Computed values

formula & symmetry & method & result & observed \\
\hline
Ca2Nd2Cu3O8 & I4/mmm & DFT (r2SCAN) & volume per atom 12.2 Å³ per atom & - \\
AsCrFMn & Pmmn & r2SCAN+rVV10 & ρ 5.57 g cm⁻³; signed distance to the hull of all other phases (positive above) 86 meV per atom; cohesion energy 4.02 eV per atom; N(EF) 0.08 per eV per atom & - \\
AcInSSe & I-4m2 & G₀W₀@r2SCAN (with r2SCAN's spin-orbit coupling added) & calculated min. direct gap (G0W0, incl. SOC) 1.32 eV; calculated direct QP gap minus fundamental QP gap (G_0W_0, SOC included) 0.32 eV & - \\
FeSe2 & I-42d & DFT (r2SCAN) & bulk modulus B 18 GPa & FeSe2 (marcasite-type orthorhombic, Pnnm): bulk modulus 114.1 GPa (single crystal, 300 K, single-crystal X-ray microdiffraction in diamond anvil cell) \\
Mg3Na2Pb2 & C2/m & DFT (r2SCAN) & magnetization M 0.00 μ_B/atom & - \\
KO17Si6V3 & C2/m & r2SCAN+U+rVV10 & magnetization M 0.00 μ_B/atom & - \\
PV2 & Pnnm & r2SCAN, harmonic & frequency of the lowest-lying optic mode at the Brillouin-zone centre (r²SCAN, imaginary taken as negative) 94 1/cm; r2SCAN maximum zone-center phonon frequency without the nonanalytic correction 466 1/cm; min. cell-doubling phonon freq. (r2SCAN, imaginary as negative) 54 1/cm; frequency of the most unstable phonon mode from r2SCAN (negative, or 0 if all modes are stable) 0 1/cm; upper limit of the r2SCAN phonon spectrum 475 1/cm; ⟨ωph⟩ (r2SCAN) 286 1/cm & - \\
AuSn2SiAs3 & P-1 & r2SCAN+rVV10 & volume per atom 24.3 Å³ per atom & - \\